formula	symmetry	case	functional	remark	result	measured
Pd12In3Sn	P4/mmm	Zn substituting for In (site 1 of 2), 1 in 6	r²SCAN+SOC	-	N(E) within ~0.4 eV of EF 0.688 states/eV per atom	-
AlW2Ti2C3	P63mc, no. 186	B dopant on a C site (BC) (site 1 of 3), 16.7% B	DFT (LDA)	-	N(E) within ~0.4 eV of EF 0.250 states/eV per atom	-
Ag2SrS2	I41/amd, no. 141	-	DFT-r2SCAN	-	unit cell dimension a 6.100 angstrom; c-axis lattice parameter 12.84 angstrom	-
CuIr2Ta	I4/mmm, no. 139	-	DFT-r2SCAN	-	E_f -0.49 eV atom⁻¹	-
Al2GaInCu4S8	Amm2, no. 38	-	SevenNet-0 (machine-learned potential)	-	arithmetic mean of the Voigt and Reuss shear moduli 27.10 GPa; isotropic Young's modulus in the Voigt–Reuss–Hill (VRH) scheme 72.17 GPa; Γ-point frequency of the computational cell's topmost phonon branch 414.0 1/cm; alloy formation enthalpy from the I-42m parent compounds Cu2InAlS4 and Cu2GaAlS4 3.273 meV atom⁻¹; ν_VRH 0.332; polycrystalline longitudinal sound velocity 5.190 km s⁻¹	-
Rh3CuCo4Hf8	I4/mmm, no. 139	-	PBEsol+DMFT	-	largest long-lived d-shell local moment in the paramagnetic state 0.502 μ_B; largest equal-time local magnetic moment of any d shell 1.498 μ_B; effective mass enhancement 1.437	-
Al12Cr	Im-3, no. 204	-	DFT-PBEsol	-	cell volume per atom 16.0 Å^3/atom	-
HfCaGeO5	C2/c, no. 15	N dopant on an O site (NO) (site 1 of 3), 1 in 20	DFT-PBEsol	-	ΔE_sub 5.68 eV	-
Cd4HgSe5	R3m	-	MACE-MPA-0+D3(BJ) (machine-learned potential)	-	cell volume per atom 29.1 Å^3/atom	-
cation-ordered rock-salt NbLi3O4	-	Ag dopant on a Li site (AgLi), 1 in 12	PBE0	-	calculated largest energy gap near the Fermi level 5.089 eV; calculated gap between the highest occupied and lowest unoccupied levels 5.089 eV	-
wurtz-stannite ZnCu2SiS4	-	Ag dopant on a Cu site (AgCu), 1 in 8	DFT-r2SCAN	-	calculated largest energy gap near the Fermi level 1.757 eV; calculated gap between the highest occupied and lowest unoccupied levels 1.757 eV	undoped ZnCu2SiS4 (orthorhombic, wurtzite-derived, Pmn21): band gap = 3.04 eV
Bi2ScSe4Cl	C2/m, no. 12	-	DFT-r2SCAN	doubtful: it includes the strain energy of another functional's geometry	E_f -1.02 eV atom⁻¹	-
Ir2TiCaGe (100) surface	I-4m2, no. 119	8.1 Å film	DFT (LDA)	doubtful: it includes the strain energy of another functional's geometry	surface energy σ 1.62 J/m2	-
Ga4Ag8Sr	C2/m, no. 12	neutral Ga monovacancy (VGa), 26-atom cell	DFT-r2SCAN	-	mean radial shift ⟨Δr⟩ of the defect's first neighbours (negative if inward) -0.057 angstrom; largest displacement of a host atom 0.170 angstrom	-
Ga2BaGe2 (10-11) surface	P-3m1, no. 164	10.0 Å film	rev-vdW-DF2	doubtful: it includes the strain energy of another functional's geometry	surface energy σ 0.49 J/m2	-
ZnTlCl3 (001) surface	C2/m, no. 12	14.6 Å film	DFT-r2SCAN	-	IP 7.34 eV	-
AgFe11Ge4	P-43m, no. 215	-	optB86b-vdW	-	N(E) within ~0.4 eV of EF 0.862 states/eV per atom; spin polarization near EF -25.62 %; maximum local spin moment 2.526 μ_B	-
ZrHfSe3Te	P-3m1, no. 164	As dopant on a Se site (AsSe) (site 1 of 3), 1 in 18	DFT-r2SCAN	-	N(E) within ~0.4 eV of EF 0.188 states/eV per atom	-
PtCsF6 (11-20) surface	R-3m, no. 166	4.0 Å film	DFT-PBEsol	-	N(E) within ~0.2 eV of EF 1.894 states/eV per atom	-
Mg2AuGa2	C2/m	Al substituting for Mg (9-fold site), 1 in 12	DFT-HSE06	doubtful: it includes the strain energy of another functional's geometry	ΔE_sub 0.57 eV	-
scheelite VLuO4	-	-	DD-r²SCANH	-	calculated largest energy gap near the Fermi level 5.024 eV; calculated gap between the highest occupied and lowest unoccupied levels 5.024 eV	VLuO4 (I41/amd): band gap = 3.79 eV (normal-incidence reflectance maximum)
breyite (CaSiO3)	P-1	H substituting for O (site 1 of 9), 1 in 36	DFT (LDA)	doubtful: it includes the strain energy of another functional's geometry	ΔE_sub 7.51 eV	-
Zn8Mg2Se2Te3S5	Pm, no. 6	-	PBEsol+D3(BJ)	doubtful: it includes the strain energy of another functional's geometry	E_f -0.67 eV atom⁻¹	-
AlB7N4P4	Cm, no. 8	nanosheet, 2 layers	r²SCAN+D3(BJ)	-	N(E) within ~0.2 eV of EF 0.049 states/eV per atom	-